Simulation summary

Task: estimate the PBE result for germanium (Ge) (at a pressure of 1.5 GPa).
Answer: volume per atom 23.6 Å³ per atom
In experiments on Ge (Fd-3m) at ambient pressure, the volume is 22.64 Å³/atom (298 K, diffraction).

Task: estimate the PBEsol result for rutile hafnium(IV) oxide (P4$_{2}$/mnm).
Answer: computed band-gap energy 3.89 eV
Experimentally, HfO2 (amorphous) has a band gap of 5.7 eV (electron energy loss spectroscopy).

Task: estimate the PBE result for IrCo$_{3}$GeSi$_{3}$ (R3).
Answer: volume per atom 12.0 Å³ per atom

Q: What does MACE-MPA-0 (machine-learned potential) give for Ge4HfSnO8 (P2/m) (remark: doubtful: it relaxed to a cell whose proportions differ from the given one's by over 8%)?
A: The formation energy is -1.86 eV/atom.

Task: estimate the PET-MAD-S 1.6+D3(BJ) (machine-learned potential) result for YSc$_{2}$N$_{3}$ (Immm).
Answer: VRH shear modulus G 147.1 GPa and Hill Young's modulus E$_{H}$ 345.7 GPa

Task: estimate the PBE0 result for InGaAs$_{2}$ (P3m1).
Answer: computed minimum direct band gap 1.061 eV
Measurements on Ga0.5In0.5As (alloy, F-43m) find a band gap of 0.75 eV.

Q: What does r2SCAN give for In$_{2}$Ga$_{2}$P$_{3}$As (R3m) (uniaxially strained by -1.5% along [0001])?
A: The strain averaged over the two transverse directions is 0.336 %.

Q: What does PBEsol give for HfScW$_{2}$Mo$_{2}$ (Imm2)?
A: The volume per atom is 17.7 Å³ per atom.

Q: What does GW (G0W0 from PBE) give for AgCuCl2 (P3m1)?
A: The computed minimum direct band gap is 1.141 eV.

Task: estimate the rSCAN result for BiSb (Pm-3m) (remark: doubtful).
Answer: mean density of states in a window of roughly ±0.2 eV centred on E$_{F}$ 0.595 states/eV per atom

Q: What does MACE-MPA-0 (machine-learned potential) give for Ti$_{7}$Cu$_{3}$Al$_{4}$ (P4mm) (biaxial ε$_{∥}$ = -3%, (001) plane)?
A: The volume per atom is 15.1 Å³ per atom.

Task: estimate the PBE result for orthorhombic dicobalt silicide (ferromagnetic order).
Answer: mean density of states in a window of roughly ±0.4 eV centred on E$_{F}$ 0.981 states/eV per atom, spin polarization near the Fermi level -7.72 % and largest single-site spin moment (m$_{max}$) 0.400 Bohr magnetons